DFT results

Calculations on orthorhombic sodium fluoroborate with r2SCANh yield a lattice constant a of 6.762 Å, a lattice constant b of 6.076 Å and a lattice constant c of 6.756 Å. Measurements on it find a = 6.842, b = 6.272, c = 6.795 Å (293 K, synchrotron powder XRD, on the paper's own axes).
With HSEsol, we obtain for monoclinic CeWO₄Cl [Pc] a spin moment of Ce of 0.95 μB.
Calculations on hexagonal rhenium tetraboride [P6₃/mmc] with BLYP, Reuss's bound, as under hydrostatic pressure yield a bulk modulus of 273 GPa.
With rev-vdW-DF2, we obtain for face-centered cubic palladium a lattice constant a of 3.914 Å. As measured, Pd (Fm-3m) has a = 3.89 Å (cubic).
With r2SCANh, we obtain for FeO [Fm-3m] (on the r2SCAN+U structure) a calculated least direct gap of 2.01 eV.
Calculations on MnP-type platinum monogermanide with vdW-DF3-opt2 yield a volume of 16.6 Å³/atom. Measurements on it find a volume of 16.14 Å³/atom (diffraction).
Calculations on γ-Ni₃₁Si₁₂ with PBE+D3 yield a spin moment of Ni of 0.00 μB.
With DFT-PBEsol, we obtain for tetragonal cerium tetraboride [P4/mbm] a net moment of 0.00 μB/atom.
Calculations on tetragonal calcium tungstate [I4₁/a] with BLYP yield a static permittivity of 11.6. In experiments on it, the static permittivity is 10 (ceramic, microwave frequency).
Calculations on orthorhombic BaTm₂ZnO₅ [Pnma] with HSE06+D3 (remark: 4f levels left out) yield a calculated least direct gap of 4.78 eV.
With revPBE+D3, we obtain for cubic GdPd₃ [Pm3̄m] a lattice constant a of 4.059 Å. Experiment gives GdPd3 (Pm-3m) a = 4.092 Å (cubic AuCu3 type, 300 K, powder X-ray diffraction).
Calculations on orthorhombic zinc selenite [Pbca] with rev-vdW-DF2 yield an energy of formation of -1.16 eV/atom. In the lab, ZnSeO3 (phase not stated) shows a formation enthalpy of -155.9 kcal/mol (298 K).
With PBE0, we obtain for orthorhombic cesium lead bromide [Pnma] a calculated band gap of 3.38 eV.
With hybrid DFT (HSE06), we obtain for α-iron tetraphosphide (structure relaxed at the r²SCAN level) a calculated least direct gap of 2.15 eV. When it is measured, the band gap is 0.32 eV (monoclinic, 300 K, thermal gap, twice the resistivity activation energy, resistivity vs temperature).
Calculations on galaxite (manganese aluminate) with rev-vdW-DF2 yield a lattice constant a of 8.231 Å. Measurements on it find a = 8.241 Å (spinel).
With vdW-DF2, we obtain for orthorhombic gadolinium aluminate an elastic constant C33 of 336 GPa, an elastic constant C44 of 127 GPa and an elastic constant C66 of 141 GPa.